TiIrF5 (P-3m1) by r2SCAN+U -> V/N 16.6 Å^3/atom
hexagonal CdGaAsO (P63, #173) by r2SCAN+rVV10 -> V/N 20.3 Å^3/atom
monoclinic GeRuTeO7 (C2, #5) by r2SCAN+rVV10 -> V/N 10.3 Å^3/atom
SrHf2CoP4 (Cmcm) by DFT-r2SCAN -> V/N 19.7 Å^3/atom
tetragonal CoZn2Sn (P42/mnm, #136) by DFT-PBEsol -> V/N 16.7 Å^3/atom
tetragonal Cu3AlAs2 (P-4m2, #115) by r2SCAN+rVV10 -> V/N 14.7 Å^3/atom
orthorhombic CdTeO3 (Pnma, #62) by r2SCAN+rVV10 -> V/N 14.1 Å^3/atom
trigonal Li2Fe3ScTe6 (P-31m, #162) by DFT-r2SCAN -> V/N 23.6 Å^3/atom
orthorhombic BaCuGaP2 (Imma, #74) by DFT-r2SCAN -> V/N 20.7 Å^3/atom
monoclinic Sc2RhO5 (C2/c, #15) by DFT-r2SCAN -> V/N 11.2 Å^3/atom
orthorhombic perovskite BaCeO3 (Pnma, #62) by DFT-HSE06 -> V/N 16.9 Å^3/atom; vs experiment: volume 17.02 Å³/atom (298 K, diffraction)
monoclinic Zn2GaSbN4 (Pm, #6) by r2SCAN+rVV10 -> V/N 11.7 Å^3/atom
FeHf2ZrN5 (Cmcm) by DFT-r2SCAN -> V/N 11.4 Å^3/atom
monoclinic LaYIrO5 (C2/m, #12) by DFT-r2SCAN -> V/N 14.0 Å^3/atom
orthorhombic LaYSiS5 (P212121, #19) by r2SCAN+rVV10 -> V/N 24.0 Å^3/atom
orthorhombic Mo6FeCo2B6 (Immm, #71) by DFT-r2SCAN -> V/N 10.2 Å^3/atom